{"compound": "WC-type MoP", "method": "DFT (r2SCAN)", "lattice constant a [angstrom]": 3.235, "c lattice constant [angstrom]": 3.181, "mass density [g/cm3]": 7.309, "mean nearest-neighbour (NN) spacing [angstrom]": 2.453, "average distance from Mo to its 6 nearest neighbors [angstrom]": 2.453, "observed": "a = 3.23, c = 3.2 Å (WC type), density 7.271 g/cm³ (X-ray)"}
{"compound": "cubic ReO3", "system": "+0.5% [111] uniaxial strain", "method": "DFT (r2SCAN)", "lattice constant a [angstrom]": 3.748, "mass density [g/cm3]": 7.385, "mean nearest-neighbour (NN) spacing [angstrom]": 1.874, "shortest Re–X distance (X in the first shell) [angstrom]": 1.874, "maximum distance from Re to its first-shell neighbors [angstrom]": 1.874, "average transverse strain [%]": -0.185, "observed": "unstrained ReO3 (D0_9, Pm-3m): density 7.38 g/cm³; unstrained ReO3 (simple cubic, Pm-3m): a = 3.734 Å"}
{"compound": "NbPd4", "space_group": "I4/m", "system": "-0.5% (001) biaxial strain", "method": "DFT (r2SCAN)", "lattice constant a [angstrom]": 6.264, "c lattice constant [angstrom]": 3.873, "mass density [g/cm3]": 11.33, "mean nearest-neighbour (NN) spacing [angstrom]": 2.758, "shortest Nb–X distance (X in the first shell) [angstrom]": 2.758, "maximum distance from Nb to its first-shell neighbors [angstrom]": 2.808}
{"compound": "ordered AgBS0.5Se1.5", "space_group": "C2", "method": "DFT (r2SCAN)", "lattice constant a [angstrom]": 10.32, "b-axis length [angstrom]": 5.817, "c lattice constant [angstrom]": 5.631, "mass density [g/cm3]": 5.750, "mean nearest-neighbour (NN) spacing [angstrom]": 2.152, "conventional-cell β [degrees]": 120.1}
{"compound": "ordered Mg0.75Zn0.25O", "space_group": "P-43m", "system": "16 GPa", "method": "DFT (r2SCAN)", "lattice constant a [angstrom]": 4.410, "mass density [g/cm3]": 3.917, "mean nearest-neighbour (NN) spacing [angstrom]": 1.906, "shortest Mg–X distance (X in the first shell) [angstrom]": 1.902, "maximum distance from Mg to its first-shell neighbors [angstrom]": 1.902, "volume change [%]": -9.289}
{"compound": "Sc2InN3", "space_group": "I4/mmm", "system": "10 GPa", "method": "DFT (r2SCAN)", "lattice constant a [angstrom]": 3.176, "c lattice constant [angstrom]": 13.54, "mass density [g/cm3]": 6.002, "mean nearest-neighbour (NN) spacing [angstrom]": 2.207, "shortest N–X distance (X in the first shell) [angstrom]": 2.188, "maximum distance from N to its first-shell neighbors [angstrom]": 2.313}
{"compound": "MgCd2S3", "space_group": "P3m1", "system": "-3% (0001) biaxial strain", "method": "DFT (r2SCAN)", "lattice constant a [angstrom]": 3.995, "c lattice constant [angstrom]": 20.57, "mass density [g/cm3]": 4.034, "mean nearest-neighbour (NN) spacing [angstrom]": 2.481, "shortest S–X distance (X in the first shell) [angstrom]": 2.441, "maximum distance from S to its first-shell neighbors [angstrom]": 2.530}
{"compound": "LaZnAl2Ge", "space_group": "Fmm2", "method": "DFT (r2SCAN)", "lattice constant a [angstrom]": 6.021, "b-axis length [angstrom]": 6.026, "c lattice constant [angstrom]": 10.98, "mass density [g/cm3]": 5.516, "mean nearest-neighbour (NN) spacing [angstrom]": 2.662, "average distance from Ge to its 5 nearest neighbors [angstrom]": 2.639}
{"compound": "AgSnGaF6", "space_group": "P3", "system": "+1.5% (0001) biaxial strain", "method": "DFT (r2SCAN)", "lattice constant a [angstrom]": 5.676, "mass density [g/cm3]": 5.433, "shortest Ag–X distance (X in the first shell) [angstrom]": 2.506, "strain perpendicular to the (0001) plane [%]": -1.245}
{"compound": "FrPtF6", "space_group": "R-3m", "system": "+2% (0001) biaxial strain", "method": "DFT (r2SCAN)", "remark": "doubtful: two programs disagree under PBEsol", "lattice constant a [angstrom]": 5.885, "c lattice constant [angstrom]": 15.54, "strain perpendicular to the (0001) plane [%]": -1.913}
{"compound": "LaFBr2", "space_group": "P63/mmc", "system": "+1.5% [11-20] uniaxial strain", "method": "HSE06+D3", "lattice constant a [angstrom]": 4.201, "mean nearest-neighbour (NN) spacing [angstrom]": 2.755, "shortest F–X distance (X in the first shell) [angstrom]": 2.414, "maximum distance from F to its first-shell neighbors [angstrom]": 2.450}
{"compound": "HfNb4", "space_group": "Fmmm", "method": "DFT (r2SCAN)", "lattice constant a [angstrom]": 3.343, "b-axis length [angstrom]": 4.876, "c lattice constant [angstrom]": 23.07, "mass density [g/cm3]": 9.719, "mean nearest-neighbour (NN) spacing [angstrom]": 2.784, "average distance from Hf to its 8 nearest neighbors [angstrom]": 2.964}
{"compound": "YMnRuP2", "space_group": "I-4m2", "method": "DFT (r2SCAN)", "lattice constant a [angstrom]": 3.979, "c lattice constant [angstrom]": 9.459, "mass density [g/cm3]": 6.806, "mean nearest-neighbour (NN) spacing [angstrom]": 2.438, "average distance from Y to its 22 nearest neighbors [angstrom]": 3.283}
{"compound": "CaAl2O4", "space_group": "P21/m", "system": "-1.6% (001) biaxial strain", "method": "hybrid DFT (HSE06)", "lattice constant a [angstrom]": 5.459, "b-axis length [angstrom]": 3.706, "c lattice constant [angstrom]": 7.095, "mass density [g/cm3]": 3.726, "mean nearest-neighbour (NN) spacing [angstrom]": 1.931, "shortest O–X distance (X in the first shell) [angstrom]": 1.860, "observed": "CaAl2O4 (P21/m): a = 5.556, b = 3.763, c = 7.056 Å (on the paper's own axes); unstrained CaAl2O4 (phase not stated): density 2.981 g/cm³ (298 K, monoclinic)"}
{"compound": "Co3Ni", "space_group": "Pm-3m", "system": "3 GPa", "method": "DFT (r2SCAN)", "lattice constant a [angstrom]": 3.483, "mass density [g/cm3]": 9.259, "mean nearest-neighbour (NN) spacing [angstrom]": 2.463, "shortest Co–X distance (X in the first shell) [angstrom]": 2.463, "maximum distance from Co to its first-shell neighbors [angstrom]": 2.463, "volume change [%]": -1.301}
{"compound": "Mg3TaIr4", "space_group": "P4/mmm", "method": "DFT (r2SCAN)", "lattice constant a [angstrom]": 4.387, "c lattice constant [angstrom]": 6.230, "mass density [g/cm3]": 14.17, "mean nearest-neighbour (NN) spacing [angstrom]": 2.685}